Computed values

Calculations on hexagonal AlP (space group P-6m2, No. 187) with rev-vdW-DF2 yield a density of 2.319 g/cm³, a mean nearest-neighbour (NN) spacing of 2.301 angstrom, a lattice constant a of 3.986 angstrom, a lattice parameter c of 6.033 angstrom and an average Al-site bond length (3 nearest neighbors) of 2.301 angstrom. In the lab, AlP (cubic, F-43m) shows a density of 2.4 g/cm³ (300 K).
With PBEsol, we obtain for tetragonal Pb3Zr2O7 (space group I4/mmm, No. 139) an average volume per atom of 15.1 A^3/atom.
Calculations on NbVC2 (space group R-3m) with PBEsol yield a heat of formation of -0.53 eV per atom.
Calculations on Fe2Co2PdNi (space group P4/mmm) with EAM (force field) yield an average volume per atom of 11.9 A^3/atom.
Calculations on bcc Cs with PET-OMat-S (machine-learned potential) yield an average volume per atom of 114.7 A^3/atom. In experiments on it, the volume is 111.66 Å³/atom (78 K, diffraction).
Calculations on monoclinic Ti2V2Si3Hf (space group Pm, No. 6) with PBEsol yield a density of states N(E) averaged over approximately EF ± 0.2 eV of 0.808 states/eV per atom.
Calculations on rhombohedral LiNbO3 (space group R3c, No. 161) with WC (remark: doubtful: it includes the strain energy of another functional's geometry) yield a total energy with respect to the R-3c structure of -32.34 meV per atom.
With PBE, we obtain for trigonal Zn3STe2 (space group P3m1, No. 156) a bulk modulus of 49 GPa.
With PBE+D3(BJ), we obtain for monoclinic ordered SnS1.75Se0.25 (space group Pm, No. 6) (-3% uniaxial strain along [100]) an average volume per atom of 22.6 A^3/atom.
With PBEsol, we obtain for tetragonal Cu4GaNbO8 (space group I-4m2, No. 119) a computed band gap of 0.00 eV.
With r2SCAN, we obtain for L21 Ru2FeSi (remark: doubtful: it includes the strain energy of another functional's geometry) a heat of formation of -0.45 eV per atom.
With PBE, we obtain for orthorhombic Sr2SnTiO6 (space group Pmm2, No. 25) an electron effective mass of 0.41 m_e.
With r2SCAN, we obtain for ScTaO4 (space group Pnc2) an average volume per atom of 11.6 A^3/atom.
With PET-OMat-S (machine-learned potential), we obtain for cubic CaZrO3 (at 2.5 GPa) a Voigt–Reuss–Hill shear modulus of 85.01 GPa, an E_VRH of 218.0 GPa, a C11 of 345.2 GPa, a C12 of 77.85 GPa, a C44 of 62.27 GPa and an isotropic Poisson ratio (VRH) of 0.282. In experiments on CaZrO3 (Pnma) at ambient pressure, the Young's modulus is 180 GPa (ceramic).
Calculations on monoclinic ordered Hf0.125Ti0.875Si (space group Pm, No. 6) with PBE yield a heat of formation of -0.77 eV per atom.
Calculations on L12 Pt3In (space group Pm-3m, No. 221) with PBE yield an average volume per atom of 16.6 A^3/atom. Experimentally, Pt3In (Pm-3m) has a volume of 15.86 Å³/atom (diffraction).
Calculations on ScIn4GaN6 (space group C2/m) with MACE-MPA-0 (machine-learned potential) yield a bulk modulus of 167 GPa.
With PBE, we obtain for orthorhombic NbV3C2N2 (space group Pmm2, No. 25) (remark: doubtful: it includes the strain energy of another functional's geometry) a heat of formation of -0.62 eV per atom.
With EAM (force field), we obtain for tetrataenite (NiFe) (-1.5% uniaxial strain along [001]) a lowest ω_opt(Γ) (< 0 if imaginary) of 392.4 cm⁻¹.
Calculations on monoclinic In2AlBSb4 (space group Cm, No. 8) with r2SCAN (remark: doubtful: the result may have an error that comes from the set-up or the analysis) yield a mean first-shell distance ⟨R⟩ for the Sb site of 2.568 angstrom.
With B3LYP, we obtain for monoclinic ordered W0.25Mo0.75O3 (space group Pm, No. 6) (-1.2% biaxial strain in the (001) plane) a computed band gap of 2.75 eV.
With GLLB-SC, we obtain for rhombohedral B6P (space group R-3m, No. 166) (+2% biaxial strain in the (10-10) plane, other dimensions held) a computed minimum direct energy gap of 3.780 eV.
Calculations on monoclinic ZrPtS4 (space group P2/m, No. 10) with SevenNet-l3i5+D3(BJ) (machine-learned potential) yield an average volume per atom of 19.4 A^3/atom.
With PW91, we obtain for AgIn (space group P3m1) an average volume per atom of 21.8 A^3/atom.